Computed values

CsNC in Amm2, orthorhombic, point defect V_N⁰, 36-site supercell by DFT-PBEsol -> theoretical maximum bandgap in the neighbourhood of the Fermi energy 2.247 eV, theoretical electronic gap between occupied and empty levels 2.247 eV
AlBAsSb in R3m, rhombohedral by HSE06@PBE -> theoretical maximum bandgap in the neighbourhood of the Fermi energy 1.330 eV, theoretical electronic gap between occupied and empty levels 1.330 eV
SiCO4 in P2, neutral O vacancy (site 2 of 6), 36-atom cell by DFT-PBEsol -> theoretical maximum bandgap in the neighbourhood of the Fermi energy 5.057 eV, theoretical electronic gap between occupied and empty levels 5.057 eV
WSSe in P-6m2, neutral Se-on-S antisite, 24-atom cell by optB88-vdW -> theoretical maximum bandgap in the neighbourhood of the Fermi energy 0.821 eV, theoretical electronic gap between occupied and empty levels 0.821 eV [experiment: WSSe (P3m1): optical gap 1.9 eV (film, 1 layer, 0 K, photoluminescence)]
AlGaIn2O6 in P-6m2, hexagonal, point defect V_In⁰, 30-site supercell by revPBE -> theoretical maximum bandgap in the neighbourhood of the Fermi energy 1.680 eV, theoretical electronic gap between occupied and empty levels 0.000 eV
Zn3HgMgS5 in Cm, monoclinic by HSE06@PBE -> theoretical maximum bandgap in the neighbourhood of the Fermi energy 1.997 eV, theoretical electronic gap between occupied and empty levels 1.997 eV
2H-SiC in P63mc, Ge substituting for C, 1 in 18 by SCAN -> theoretical maximum bandgap in the neighbourhood of the Fermi energy 2.015 eV, theoretical electronic gap between occupied and empty levels 2.015 eV [experiment: undoped SiC (2H, P63mc): band gap 3.3 eV (298 K, indirect, approximate)]
SnZnCdO4 in Imma, orthorhombic by hybrid DFT (HSE06) -> theoretical maximum bandgap in the neighbourhood of the Fermi energy 2.127 eV, theoretical electronic gap between occupied and empty levels 2.127 eV
KNaH2 in P4/mmm by DFT (LDA) -> theoretical maximum bandgap in the neighbourhood of the Fermi energy 2.131 eV, theoretical electronic gap between occupied and empty levels 2.131 eV
Ge5Si7 in R3, Sn substituting for Ge (site 5 of 5), 1 in 10 by HSE06@PBE -> theoretical maximum bandgap in the neighbourhood of the Fermi energy 0.854 eV, theoretical electronic gap between occupied and empty levels 0.854 eV
AlP in I-4m2, tetragonal, -0.8% biaxial strain in the (001) plane by PBE0 -> theoretical maximum bandgap in the neighbourhood of the Fermi energy 3.110 eV, theoretical electronic gap between occupied and empty levels 3.110 eV [experiment: unstrained AlP (F-43m): band gap 2.45 eV (300 K)]
Al2B3N5 in Cm, monoclinic, point defect C_N (site 3 of 5), 6.67% C-doped by DFT (LDA) -> theoretical maximum bandgap in the neighbourhood of the Fermi energy 2.075 eV, theoretical electronic gap between occupied and empty levels 0.000 eV
CdTe in P3m1, neutral Cd interstitial, 36-atom cell by HSE06@PBE -> theoretical maximum bandgap in the neighbourhood of the Fermi energy 0.598 eV, theoretical electronic gap between occupied and empty levels 0.545 eV [experiment: undoped CdTe (zinc blende, F-43m): band gap 1.5 eV]
Cs2HF in R-3m, rhombohedral by LAK -> theoretical maximum bandgap in the neighbourhood of the Fermi energy 3.702 eV, theoretical electronic gap between occupied and empty levels 3.702 eV
SnSi4C5 in R3m, rhombohedral, point defect Sn_Si⁰ (site 1 of 4), 40-site supercell by HSE06@PBE -> theoretical maximum bandgap in the neighbourhood of the Fermi energy 1.602 eV, theoretical electronic gap between occupied and empty levels 1.602 eV
SnSi3 in P-4m2, tetragonal by HSE06@PBE -> theoretical maximum bandgap in the neighbourhood of the Fermi energy 0.728 eV, theoretical electronic gap between occupied and empty levels 0.728 eV
Rb3TaO8 in I-42m by DFT (r2SCAN) -> theoretical maximum bandgap in the neighbourhood of the Fermi energy 3.789 eV, theoretical electronic gap between occupied and empty levels 3.789 eV
ZnMgO2 in P3m1, trigonal, point defect Mg_i⁰, 32-site supercell by HSE06@PBE -> theoretical maximum bandgap in the neighbourhood of the Fermi energy 2.103 eV, theoretical electronic gap between occupied and empty levels 1.305 eV [experiment: ZnMgO2 (alloy, P63mc): band gap 4.5 eV (film)]
InZn2CuSe4 in I-42m, tetragonal, point defect V_In⁰, 32-site supercell by DFT-PBEsol -> theoretical maximum bandgap in the neighbourhood of the Fermi energy 0.456 eV, theoretical electronic gap between occupied and empty levels 0.000 eV
KB3H3 in Fm-3m, cubic, point defect Na_K, 1 in every 8 substituted by DFT-PBEsol -> theoretical maximum bandgap in the neighbourhood of the Fermi energy 4.850 eV, theoretical electronic gap between occupied and empty levels 4.850 eV
SiO2 in C2, monoclinic, point defect N_O (site 3 of 5), 1 in every 16 substituted by HSE06@PBE -> theoretical maximum bandgap in the neighbourhood of the Fermi energy 3.519 eV, theoretical electronic gap between occupied and empty levels 2.996 eV, M_tot per cell 1 Bohr magnetons, highest spin magnetic moment among all atomic sites 0.284 Bohr magnetons [experiment: undoped SiO2 (quartz, P3121): band gap 9.0 eV (approximate)]
Pt2SnS6, point defect Br_S (next to 1 Pt and 2 Sn) in a sheet, 1 in every 18 substituted by DFT-PBEsol -> theoretical maximum bandgap in the neighbourhood of the Fermi energy 1.059 eV, theoretical electronic gap between occupied and empty levels 0.212 eV
ZrHfS4 in C2/m, monoclinic, point defect Bi_Zr, 25% Bi-doped by r²SCAN+D3(BJ) -> theoretical maximum bandgap in the neighbourhood of the Fermi energy 1.120 eV, theoretical electronic gap between occupied and empty levels 0.000 eV
tungstenite (WS2) in P6_3/mmc, hexagonal, point defect V_S⁰, 24-site supercell by hybrid DFT (HSE06) -> theoretical maximum bandgap in the neighbourhood of the Fermi energy 0.836 eV, theoretical electronic gap between occupied and empty levels 0.836 eV [experiment: undoped WS2 (P63/mmc): band gap 1.35 eV (indirect)]